Calculated properties

With HSE06 hybrid DFT, we obtain for Rb₂ZrSb₂ [Ibam] a cell volume per atom of 44.1 Å^3/atom.

Calculations on Y₄HfC₅ [I4/m] with r2SCAN meta-GGA yield a cell volume per atom of 15.5 Å^3/atom.

Calculations on As₂Se₃ [Pnma] with PET-OMAD-S (machine-learned potential) yield a cell volume per atom of 23.6 Å^3/atom. Measurements on As2Se3 (P21/c) find a volume of 25.62 Å³/atom (diffraction).

Calculations on Cu₄Ag₄Al [Cm] with DFT (PBEsol) yield a cell volume per atom of 14.1 Å^3/atom.